First-principles data

We ran PBEsol on InB3N4 in P-43m and found that its ΔHf is -0.35 eV per atom. We ran MACE-MPA-0 (machine-learned potential) on AlGaN2 in R-3m and found that its ΔHf is -0.62 eV per atom. We ran AM05 on NbTaN₂ in Pmm2, no. 25 (at 3 GPa) and found that its electronic density of states near the Fermi level (within about 0.2 eV) is 0.068 states/eV per atom. When a sheet of Hf3S5Te (+3% biaxial strain in its plane) is calculated with r2SCAN (remark: doubtful), the IP is 6.42 eV. When 4H-Si in P63/mmc (+2% biaxial strain in the (11-20) plane) is calculated with modified Tersoff (force field), the strain energy per atom is 10.03 meV atom⁻¹ and the direction-averaged in-plane stress σip (positive for tension) is 3.717 GPa. Experiment gives SnMn3C (cubic antiperovskite, Pm-3m) a saturation moment per atom of 0.234 μB (powder, 5 K, SQUID magnetization). When SnMn₃C in P4̄m2, no. 115 is calculated with LAK, the magnetization M is 0.00 μB/atom. We ran MACE-MPA-0 (machine-learned potential) on Al₂Ga₃N₂As₃ in R3m, no. 160 (-1.5% uniaxial strain along [0001]) and found that its average volume per atom is 18.1 Å^3/atom. When a freestanding sheet of BSb (+2.4% biaxial strain in its plane) is calculated with PBE, the IP is 4.62 eV.